Simulation summary

formula & symmetry & system & functional & remark & result & measured \\
\hline
IrBiSe & P213 & (001) surface, 12.6 Å film & HSE12s+SOC & - & calculated Eg (direct) 0.702 eV & - \\
beta-gallium selenide & P6_3/mmc & carbon replacing selenium, on 1 of 16 sublattice sites & HSE06+D3(BJ) & - & calculated maximum gap around the Fermi energy 1.151 eV; calculated energy gap between occupied and unoccupied states 0.770 eV & undoped GaSe (P63/mmc): band gap 2.0 eV \\
AgBi2ClSe3 & P2_1/m & (010) surface plane, 4.1-Å-thick slab & DFT-PBEsol & - & avg. NN distance rNN 2.600 Å; z_max − z_min of the slab's atomic positions 3.260 Å; minimum atomic pair distance r_min 2.557 Å & - \\
FO4Rb3 & I4/mmm & (110) surface plane, 11.4-Å-thick slab & OFR2 & - & density of states within about 0.2 eV of the Fermi energy 1.480 states/eV per atom & - \\
B20 NiSi & P213 & Ag substituting for Si, 1 in 16 & DFT-r2SCAN & - & a 4.482 Å; average bond length at the dopant site (7 nearest neighbors) 2.580 Å; ΔV_atom/V_atom 1.196 % & - \\
CdS7Zn6 & C2 & neutral vacancy on the zinc sublattice (site 3 of 3), 28-atom supercell & DFT-PBEsol & doubtful & net spin magnetisation per cell 0.245 μ_B; max. atomic spin moment ms 0.053 μ_B & - \\
MgBeGe2P3Sb & P1 & - & DFT-HSE06 & - & harmonic mean of the directional hole effective masses 0.271 m_0; mixing energy relative to Be2Ge2P3Sb and Mg2Ge2P3Sb in the C2 structure 41.73 meV atom⁻¹ & - \\
TaW & Fd-3m & (110) surface, 9.1 Å film & v2-sregTM & - & WF 4.87 eV & - \\
Cr4SbSe8 & R-3m & neutral hydrogen at an interstitial site, 26-atom supercell, elemental reference states & PET-OMat-S (machine-learned potential) & - & formation energy E_f 0.01 eV & - \\
BiNbTiZr5 & Amm2 & - & r2SCAN+SOC & - & density of states within about 0.4 eV of the Fermi energy 1.046 states/eV per atom & - \\
AgPtSr4 & P4/mmm & neutral vacancy on the strontium sublattice, 24-atom supercell & DFT-r2SCAN & - & density of states within about 0.4 eV of the Fermi energy 0.512 states/eV per atom & - \\
Al2Fe & P4/mmm & copper replacing iron, on 1 of 8 sublattice sites & DFT-PBEsol & - & ΔE_sub 0.45 eV & - \\
AlBa2 & I4/mmm & lead replacing aluminum, on 1 of 9 sublattice sites & DFT-PBEsol & - & ΔE_sub -0.95 eV & - \\
AgCu2Mg & I-4m2 & neutral vacancy on the copper sublattice (site 2 of 2), 32-atom supercell & DFT-r2SCAN & - & average outward relaxation of the first-neighbor shell around the defect 0.000 Å; greatest distance moved by any host atom 0.108 Å & - \\
Si8TiV2Zr & P1 & neutral vacancy on the silicon sublattice (next to 6 Si, 2 Ti, 2 V and 2 Zr), 36-atom supercell, elemental reference states & r2SCAN+rVV10 & doubtful: it includes the strain energy of another functional's geometry & formation energy E_f 0.27 eV & - \\
BaCu2O4Pd & Ama2 & - & DFT-r2SCAN & - & atomic volume 12.8 Å³/atom & - \\
Ag6O8SSi & I4_1/amd & zirconium replacing silver (5-fold site), on 1 of 12 sublattice sites & DFT (LDA) & doubtful: it includes the strain energy of another functional's geometry & ΔE_sub -4.46 eV & - \\
CoPd3 & P4/mmm & (110) surface, 3.8 Å film & DFT-PBEsol & doubtful & spin polarization ratio near the Fermi energy -46.67 % & - \\
OSc3Sn & P4/mbm & (100) surface plane, 6.2-Å-thick slab & DFT-HSE06 & - & density of states within about 0.2 eV of the Fermi energy 0.590 states/eV per atom & - \\
Co2NiW & I4/mmm & - & EAM (force field) & doubtful: it relaxed to a cell whose proportions differ from the given one's by over 8% & elastic stiffness constant C11 171.1 GPa; elastic stiffness constant C12 285.8 GPa; elastic stiffness constant C13 178.0 GPa; elastic stiffness constant C33 264.6 GPa; elastic stiffness constant C44 95.39 GPa & - \\
TiRu6Al5 & C2/m & - & vdW-DF2 & - & density of states within about 0.4 eV of the Fermi energy 0.753 states/eV per atom & - \\
Dy2Pd2Cd & P4/mbm & (100) surface, 3.8 Å film & PBEsol+SOC & - & surface energy per unit area 1.22 J/m^2 & - \\
Al7Pd2Y3 & R-3m & - & DFT-HSE06 & - & elastic stiffness constant C33 200.9 GPa; elastic stiffness constant C44 65.59 GPa; polycrystalline Poisson's ratio ν (Hill average) 0.225 & - \\
Ag2Cu7 & R-3 & palladium replacing copper (next to 6 Ag and 6 Cu), on 1 of 28 sublattice sites & DFT-PBEsol & - & density of states within about 0.4 eV of the Fermi energy 0.302 states/eV per atom & - \\
BaCa2Sn & Cmcm & (001) surface, 4.5 Å film & r2SCAN+SOC & - & surface energy per unit area 0.58 J/m^2 & - \\
I2La2Pb & P-3m1 & - & r2SCAN+rVV10 & - & harmonic mean of the directional hole effective masses 0.692 m_0 & - \\
AgMgY & P-62m & - & DFT-HSE06 & - & density of states within about 0.4 eV of the Fermi energy 0.668 states/eV per atom & - \\
AgW6 & C2/m & (001) surface plane, 10.5-Å-thick slab & DFT-r2SCAN & - & WF 4.12 eV & - \\
Co4Fe3Mn5Si2Sn2 & I-42m & - & DFT-HSE06 & doubtful: the cell isn't fully relaxed & calculated band gap 0.00 eV & - \\
Mo6NbTi & P4/mmm & neutral titanium on the niobium site, 32-atom supercell, elemental reference states & DFT-PBEsol & - & formation energy E_f -0.15 eV & - \\
PtPd2Ge4 & R-3m & (11-20) surface, 9.8 Å film & DFT-HSE06 & - & WF 4.71 eV & - \\
BaCuSe3Y & P2_1/m & - & PET-OMat-S (machine-learned potential) & - & isotropic shear modulus μ (Hill approximation) 21.57 GPa; polycrystalline Young's modulus (Hill) 55.48 GPa; polycrystalline Poisson's ratio ν (Hill average) 0.286; polycrystalline P-wave velocity 3.685 km/s; transverse elastic wave velocity in the polycrystal 2.017 km/s; elastic Debye temperature θD 221.8 K & - \\